Simulation summary

compound & symmetry & system & method & remark & result & experimental value \\
\hline
cubic Nb$_7$Co & Im$\bar{3}$m & - & HSE06 & - & density of states within about 0.2 eV of the Fermi level 0.833 states/eV per atom; spin polarisation near the Fermi level 15.83 %; largest spin moment on one atom 1.840 μB & - \\
RbCs5As2 & P3m1 & - & GGA-PBEsol & - & calculated band gap 0.00 eV & - \\
Au5Sn & R32 & +3% biaxial strain in the (0001) plane & optB88-vdW & doubtful: the k-mesh, or the interpolation on it, may be too coarse & density of states within about 0.2 eV of the Fermi level 0.346 states/eV per atom & - \\
monoclinic HFeOSe & Pm & - & PET-OMat-S (machine-learned potential) & doubtful: it relaxed to a cell whose proportions differ from the given one's by over 8%; without LO-TO splitting & top optical phonon 3595 cm-1 & - \\
Nb2MoWS6Se2 & P1 & -1% biaxial strain in the (001) plane & r²SCAN+D3(BJ) & - & longest distance from Nb to its first shell of neighbours 2.600 Å; strain normal to the (001) plane 0.308 % & - \\
RuNiCu5Al & Pmm2 & at 8 GPa & MACE-MPA-0 (machine-learned potential) & - & volume 11.8 Å³/atom & - \\
Na5CuN2 & I4/mmm & at 6 GPa & vdW-DF3-opt1 & - & density of states within about 0.2 eV of the Fermi level 0.340 states/eV per atom & - \\
trigonal NbW$_3$S$_7$Se & P3m1 & (0001) biaxial strain, ε$_∥$ = +1.5%, ε$_⊥$ = 0 & optB88-vdW & - & calculated band gap 0.00 eV & - \\
TiRuP2O8 & Amm2 & - & HSE06 & - & density of states within about 0.4 eV of the Fermi level 0.093 states/eV per atom & - \\
CoNi2O6Ta & No. 146 & - & AM05 & - & net moment 0.40 μB/atom & - \\
monoclinic Ca$_4$FeNi$_2$C$_5$ & C2/m & +1.5% (001) biaxial strain & HSE06 & not the ground state & net moment 0.23 μB/atom & - \\
tetragonal TiFeN & P4/nmm & parallel spin configuration & AM05 & - & net moment 0.64 μB/atom & - \\
trigonal TiSn$_2$Pt$_2$Se$_{10}$ & P3m1 & - & rev-vdW-DF2 & - & energy of formation -0.50 eV/atom & - \\
orthorhombic YLuAu$_6$ & Pmm2 & - & HSE06 & - & volume 19.5 Å³/atom & - \\
triclinic C$_{10}$H$_{11}$NTe & P$\bar{1}$ & at 1 GPa & r²SCAN+D4+SOC & - & volume 9.8 Å³/atom & C10H11NTe (P-1) at ambient pressure: volume 11.24 Å³/atom (294 K, diffraction) \\
triclinic ordered SnSe$_{0.25}$S$_{0.75}$ & P$\bar{1}$ & - & r²SCAN+rVV10 & - & energy of formation -0.52 eV/atom & - \\
hexagonal Nb$_4$Zn$_3$ & P6/mmm & - & LDA (VWN) & doubtful & density of states within about 0.2 eV of the Fermi level 0.653 states/eV per atom & - \\
Mg4Mn3S6Se & R3m & - & SevenNet-0 (machine-learned potential) & - & volume 23.3 Å³/atom & - \\
monoclinic HgSnGePAs & Pm & - & r²SCAN & - & energy of formation 0.00 eV/atom & - \\
Be8CoIrAl2 & P-4m2 & at 3 GPa & HSE06 & - & calculated smallest direct gap 0.905 eV; median energy of the optical transitions 3.747 eV & - \\
GaAlAs2 & C2/m & on the lattice of GaAlP2 & r²SCAN & - & bulk modulus 113 GPa & - \\
orthorhombic Ag$_2$POF$_5$ & Imm2 & - & r²SCAN & - & energy of formation -1.92 eV/atom & - \\
HfRu3N4 & C2/m & - & PET-MAD-S 1.6 (machine-learned potential) & - & lowest optical phonon at the zone centre (negative if imaginary) -248.3 cm⁻¹ & - \\
monoclinic ReW$_3$S$_4$Te$_4$ & Pm & - & r²SCAN+D3(BJ) & - & volume 21.8 Å³/atom & - \\
tetragonal Sc$_2$OsPd & P4/mmm & - & HSEsol & - & calculated band gap 0.00 eV & - \\
Ba2PH & P4/nmm & - & HSE06 & - & energy of formation -0.90 eV/atom & - \\
rhombohedral Sb$_4$MnSe$_8$ & R$\bar{3}$m & +0.8% (0001) biaxial strain & SevenNet-l3i5 (machine-learned potential) & - & volume 27.2 Å³/atom & - \\
Ta3WCN2 & Imm2 & - & GGA-PBEsol & - & volume 11.6 Å³/atom & - \\
Fe2Co3Ga & P-3m1 & - & r²SCAN & doubtful: it includes the strain energy of another functional's geometry & energy of formation -0.26 eV/atom & - \\
trigonal In$_3$N$_2$Sb & P31m & -1% [0001] uniaxial strain & GGA-PBEsol & - & density of states within about 0.4 eV of the Fermi level 0.219 states/eV per atom; energy relative to the unstrained cell 0.645 meV/atom; uniaxial stress, positive in tension -1.084 GPa & - \\
monoclinic InB$_3$N$_4$ & Cm & - & LDA & doubtful: the gap is so narrow that the bands may be inverted & mean electron mass 0.24 m_e & - \\
trigonal YLuSc$_2$O$_6$ & P$\bar{3}$m1 & - & GGA-PBEsol & - & calculated band gap 3.07 eV & - \\